First-principles data

| compound | symmetry | system | theory | result | lab value |
|---|---|---|---|---|---|
| Co₂Ta₂Hf₃ | C2/m | at 4 GPa | r2SCAN | average volume per atom 17 Å³/atom | - |
| In₂Au | Pnma | -1% (010) biaxial strain | PBEsol | average volume per atom 22 Å³/atom | unstrained In2Au (Fm-3m): volume = 22.91 Å³/atom (diffraction) |
| LiNaGe₂Cl₆ | R3 | - | HSE06 | calculated Eg 4.1 eV | - |
| VAlO₄ | Cmcm | - | PBEsol | E_form -2.6 eV/atom | - |
| Be₂SnCdTe₄ | C2 | - | PET-MAD-S 1.6 (machine-learned potential) | E_form -0.3 eV/atom | - |
| InAg₄Sc₅ | P4/mmm | +1.5% (001) biaxial strain | r2SCAN | mean density of states in a window of roughly ±0.2 eV centred on EF 0.738 states/eV per atom; elastic strain energy 2.604 meV per atom; mean biaxial stress (tension positive) 1.406 GPa | - |
| Zr4As3O | Cmmm | - | r2SCAN | theoretical density 6.837 g/cm^3; average nearest-neighbor distance 2.495 Å; a-axis length 7.411 Å; b 10.61 Å; c-axis lattice parameter 3.743 Å; average of the 6 shortest interatomic distances from the As site 2.731 Å | - |
| ordered Ba₀.₅Ca₀.₅Pb₂ | Pnma | +1.5% (010) biaxial strain | r2SCAN | a-axis length 9.661 Å; b 7.173 Å; c-axis lattice parameter 11.97 Å; theoretical density 8.054 g/cm^3; average nearest-neighbor distance 3.242 Å; shortest Ca nearest-neighbour distance 3.216 Å | - |
| PbRuO3 | P21/m | at 4 GPa | mBJ | directionally averaged hole effective mass (harmonic mean) 0.637 m_e | - |
| Pt₄Zr₃Sb₄ | I4̄2m | - | TASK | CBM effective mass 0.47 m_e | - |
| ordered Mg₀.₅Cd₀.₅Se | P4̄m2 | - | r2SCAN | bulk modulus B 51 GPa | - |
| Al₄CO₄ | Cmc2₁ | +1% (001) biaxial strain | PET-OMat-S (machine-learned potential) | average volume per atom 13 Å³/atom | unstrained Al4CO4 (Cmc21): volume = 12.46 Å³/atom (diffraction) |
| ZrCaN₂ | R3̄m | ordered P2/m structure with 50% unlike-atom pairs | PET-OMAD-S (machine-learned potential) | average volume per atom 13 Å³/atom | - |
| EuOBr | P4/nmm | - | rev-vdW-DF2 | average volume per atom 20 Å³/atom | volume = 20.57 Å³/atom (diffraction) |
| S | P2₁/c | -2.4% [001] uniaxial strain | HSE06+D3 | a-axis length 10.78 Å; b 7.476 Å; c-axis lattice parameter 15.88 Å; theoretical density 1.928 g/cm^3; average nearest-neighbor distance 2.034 Å; shortest S nearest-neighbour distance 2.031 Å | unstrained S (rhombic α, Fddd): density = 2.07 g/cm³ (293 K) |
| Mn2Pd3Al | P4mm | spins alternating (101) planes | PBEsol | net spin moment 0.0 Bohr magnetons per atom | - |